Computed values

Task: estimate the MACE-MPA-0 (machine-learned potential) result for Sn2SrBaS6 [P-6m2].
Answer: volume 26.1 Å³/atom

Q: What does PET-OMat-S (machine-learned potential) give for GaAl3Te4 [I422] (3 GPa)?
A: The volume is 25.9 Å³/atom.

Q: What does PET-MAD-S 1.6 (machine-learned potential) give for rock-salt RbI [Fm-3m]?
A: The volume is 50.6 Å³/atom.
In experiments on it, the volume is 49.47 Å³/atom (diffraction).

Task: estimate the PW91 result for rock-salt HfN.
Answer: volume 11.8 Å³/atom
When it is measured, the volume is 11.53 Å³/atom (diffraction).

Task: estimate the PBEsol result for TaYO4 [P-4m2].
Answer: volume 11.2 Å³/atom
Experimentally, TaYO4 (P2/c) has a volume of 12.25 Å³/atom (diffraction).

Task: estimate the PBE result for KCsTeCl6 [F-43m] (ε_[110] = +2%, uniaxial) (remark: doubtful).
Answer: volume 33.0 Å³/atom

Q: What does PBEsol give for SnSiGe2 [P3m1]?
A: The volume is 24.8 Å³/atom.

Q: What does EAM (force field) give for Co2PtNi2 [R3m] (-1.2% biaxial strain in the (0001) plane)?
A: The volume is 11.6 Å³/atom.

Task: estimate the SevenNet-0 (machine-learned potential) result for Y3In2Al3N8 [Cm] (-2.4% biaxial strain in the (001) plane).
Answer: volume 12.1 Å³/atom

Task: estimate the SevenNet-0 (machine-learned potential) result for NbTaLi2O6 [C2].
Answer: volume 12.5 Å³/atom

Task: estimate the PBE result for Dy3Cr6Zn2 [I-42m].
Answer: volume 18.4 Å³/atom

Q: What does PET-OMat-S (machine-learned potential) give for Bi [Im-3m]?
A: The volume is 32.5 Å³/atom.
As measured, Bi (R-3m) has a volume of 35.38 Å³/atom (diffraction).

Q: What does GFN1-xTB (tight binding) give for SiGe [Imm2]?
A: The volume is 23.2 Å³/atom.

Q: What does PBEsol give for Ga5InN6 [Cm] (biaxially strained by +4.5% in the (001) plane)?
A: The volume is 12.6 Å³/atom.

Q: What does r2SCAN give for HgBaS2 [R-3m]?
A: The volume is 39.0 Å³/atom.
Experiment gives HgBaS2 (Pmc21) a volume of 27.86 Å³/atom (296 K, diffraction).

Q: What does PBEsol give for SnGeSi2O8 [Immm] (6 GPa)?
A: The volume is 9.1 Å³/atom.